{"compound": "Ca4SbTe2Cl", "space_group": "I4/mmm, #139", "method": "HSE06", "computed min. direct gap [eV]": 1.945}
{"compound": "BaSrCa2P2O", "space_group": "I4mm, #107", "system": "+1% uniaxial strain along [001], other dimensions held", "method": "HSE06", "computed min. direct gap [eV]": 1.512, "strain-induced change in total energy [meV atom⁻¹]": 0.684, "tension-positive uniaxial stress [GPa]": 0.871}
{"compound": "α-quartz germanium oxide", "space_group": "P3121, #152", "system": "+0.8% uniaxial strain along [1-100]", "measured": "unstrained GeO2 (hexagonal, quartz type, P3121): band gap = 6.6 eV", "method": "HSE12s", "computed min. direct gap [eV]": 5.945}
{"compound": "cotunnite hafnium dioxide", "space_group": "Pnma, #62", "system": "+2.4% biaxial strain in the (001) plane, other dimensions held", "measured": "unstrained HfO2 (monoclinic, P21/c): smallest direct gap = 5.61 eV (powder, 300 K, diffuse reflectance)", "method": "HSE06", "computed min. direct gap [eV]": 5.039, "strain-induced change in total energy [meV atom⁻¹]": 19.28, "mean biaxial stress (tension positive) [GPa]": 12.21}